low quartz (silicon(IV) oxide) / HSE06 / computed least direct gap 8.15 eV [lab value: SiO2 (P42/mnm): optical gap = 8.75 eV (single crystal, 290 K, optical absorption threshold)]
CsYO2 (P63/mmc) / HSE06 / computed least direct gap 4.52 eV
AlCLi (Pnma) / r²SCAN / computed least direct gap 1.30 eV
CuNiO$_{2}$ (C2/m) / r2SCAN+U+rVV10 / computed least direct gap 2.04 eV
Ca2CrTiO6 (P21/c) / r2SCAN+U / computed least direct gap 0.77 eV
La$_{3}$O$_{6}$Y (R$\bar{3}$) / HSE06 / computed least direct gap 5.40 eV / computed band gap with spin-orbit coupling 5.37 eV / density 5.75 g/cm³ / energy above competing phases 1 meV/atom
cubic SrF2 (Fm-3m) / HSE06 / computed least direct gap 9.12 eV
Cu$_{2}$O$_{7}$ThTi$_{2}$ (P4$_{2}$2$_{1}$2) / HSE06 / computed least direct gap 1.99 eV / computed band gap with spin-orbit coupling 1.99 eV / density 6.29 g/cm³ / energy above competing phases 46 meV/atom